Calculated properties

We ran DFT-r2SCAN on neutral Zn_Pt in monoclinic Y2PtZn5 (space group P2_1/m) (32-atom supercell) and found that its density of states within about 0.4 eV of the Fermi energy is 0.474 states/eV per atom. When the monoclinic CaTi2WO8(100) surface (space group C2/m) (film thickness 10.5 Å) is calculated with DFT-PBEsol, the ionization potential (IP) is 6.7 eV. When the orthorhombic LaGa2Al4(100) surface (space group Cmmm) (film thickness 4.2 Å) is calculated with DFT-r2SCAN, the surface formation energy is 0.9 J/m^2. We ran DFT-PBEsol on the orthorhombic ZrCoSi(001) surface (space group Pnma) (film thickness 14.1 Å) and found that its density of states within about 0.2 eV of the Fermi energy is 0.830 states/eV per atom. We ran DFT-HSE06 on Li4Al2GaBSe8 (space group C2) and found that its mixing energy relative to Li2AlBSe4 and Li2AlGaSe4 in the I-4 structure is 9.932 meV per atom. We ran DFT (LDA) on the tetragonal KHBr2(100) surface (space group I4/mcm) (film thickness 10.9 Å) and found that its calculated VBM–CBM gap is 4.3 eV. We ran DFT-r2SCAN on tetragonal ordered Hf0.75Zr0.25O2 (space group I-42m) and found that its a is 5.067 Å, its unit-cell edge length c is 10.42 Å, its ρ is 9.370 g cm⁻³, its mean NN distance is 2.060 Å and its mean bond length at the Hf site for 4-fold coordination is 2.060 Å. When tetragonal La2Ir3AgSb4 (space group P-4m2) is calculated with HSE12, the density of states within about 0.4 eV of the Fermi energy is 0.332 states/eV per atom. When neutral Zn_Ti (site 3 of 3) in monoclinic Ti5Ir6Zn (space group C2/m) (24-atom supercell) is calculated with DFT-r2SCAN, the density of states within about 0.4 eV of the Fermi energy is 0.487 states/eV per atom. When Cu_Ni (site 4 of 4) in monoclinic TiMoNi4Si9 (space group Cm) (1 in every 12 substituted) is calculated with optPBE-vdW, the substitution energy E_sub is 1.6 eV. When rhombohedral ordered YP0.8Sb0.2 (space group R-3m) is calculated with r²SCAN+SOC (remark: doubtful: it includes the strain energy of another functional's geometry), the formation enthalpy is -1.8 eV/atom. We ran DFT-HSE06 on an atomically thin sheet of monoclinic SnGeBi4Te8 (space group P2/m) (1L) and found that its electron effective mass is 0.11 m₀. When P_N in cubic W3Ni2N (space group P4_132) (1 in every 4 substituted) is calculated with r²SCAN+rVV10, the substitution energy E_sub is 3.7 eV. We ran DFT-r2SCAN on neutral H_i in trigonal W3CrCN3 (space group P3m1) (32-atom supercell) and found that its largest displacement of a host atom is 0.054 Å. We ran DFT-r2SCAN on the orthorhombic PtAl3(100) surface (space group Pnma) (film thickness 6.8 Å) and found that its WF is 4.1 eV. When As substituting for Te (site 2 of 4) in Cd4ZnSTe4 (space group Cm) (1 in 12) is calculated with vdW-DF3-opt2 (remark: doubtful: it includes the strain energy of another functional's geometry), the substitution energy E_sub is 1.3 eV. When Ga_B in cubic LiBC4N4 (space group P-43m) (1 in every 4 substituted) is calculated with DFT-HSE06, the calculated largest eigenvalue gap in the neighborhood of the Fermi level is 7.879 eV and the calculated energy separation between the highest filled and lowest empty states is 7.879 eV. When Li3Ba2NbN4 (space group C2/c) is calculated with OFR2, the calculated largest eigenvalue gap in the neighborhood of the Fermi level is 2.509 eV and the calculated energy separation between the highest filled and lowest empty states is 2.509 eV. When cubic Fe2Pt (space group Fd-3m) is calculated with PBEsol+DMFT, the largest paramagnetic-state d-shell local moment at long times is 2.168 Bohr magnetons and the max. instantaneous d moment is 2.555 Bohr magnetons. We ran DFT-PBEsol on Cd4SeS3 (space group P-43m) (remark: doubtful) and found that its average electronic part of the relative permittivity is 7.072 and its orientationally averaged refractive index in the long-wavelength limit is 2.659. When CdSe0.25S0.75 (alloy, P63mc) is measured, the refractive index is 2.32 (film, transmission). When a (010) film of Mn2Rh3Ge (about 13 Å thick (on the ordered crystal's own axes)) is calculated with DFT-HSE06, the density of states within about 0.2 eV of the Fermi energy is 0.283 states/eV per atom, the DOS spin polarization near E_F is 11.94 % and the highest spin moment of any atom is 4.394 Bohr magnetons. We ran DFT-PBEsol on the trigonal Ca2Au2PSb(11-20) surface (space group P3m1) (film thickness 6.7 Å) and found that its mean NN distance is 2.655 Å, its slab thickness between the outermost nuclei is 5.534 Å and its minimum interatomic distance is 2.362 Å. We ran DFT-HSE06 on rhombohedral PbBi2S4 (space group R-3m) and found that its calculated VBM–CBM gap is 1.4 eV. When Mo_Nb in hexagonal Nb3S4 (space group P6_3/m) (1 in every 12 substituted) is calculated with r²SCAN+SOC, the density of states within about 0.4 eV of the Fermi energy is 0.362 states/eV per atom. When S_O in tetragonal Na2TlPO4 (space group I-42m) (1 in every 16 substituted) is calculated with vdW-DF-cx, the calculated largest eigenvalue gap in the neighborhood of the Fermi level is 3.097 eV and the calculated energy separation between the highest filled and lowest empty states is 3.097 eV. We ran DFT-r2SCAN on Cd_Ni in tetragonal FePt2Ni (space group P4/mmm) (1 in every 8 substituted) and found that its substitution energy E_sub is 0.5 eV. When the monoclinic ScNbO4(110) surface (space group C2/c) (film thickness 9.0 Å) is calculated with TASK, the ionization potential (IP) is 6.1 eV. When monoclinic Sc6O3N2 (space group C2/m) is calculated with LDA (VWN), the density of states within about 0.4 eV of the Fermi energy is 0.364 states/eV per atom. When neutral V_Se (next to 2 Ca and 4 La) in tetragonal Ca4LaSe5 (space group I4/mmm) (pure-element reservoirs, 30-atom supercell) is calculated with PET-OMat-S (machine-learned potential), the formation energy E_f is 4.9 eV. We ran DFT-r2SCAN on tetragonal NiAg8 (space group I4/mmm) and found that its formation enthalpy is 0.1 eV/atom. We ran SevenNet-l3i5 (machine-learned potential) on C substituting for O (site 5 of 7) in Ba2Ti13O22 (space group Cmce) (1 in 44) and found that its substitution energy E_sub is 4.6 eV. When a sheet of ZrSn3S7Se (space group Pm) (1 layer) is calculated with DFT (LDA) (remark: doubtful: it includes the strain energy of another functional's geometry), the formation enthalpy is -0.7 eV/atom.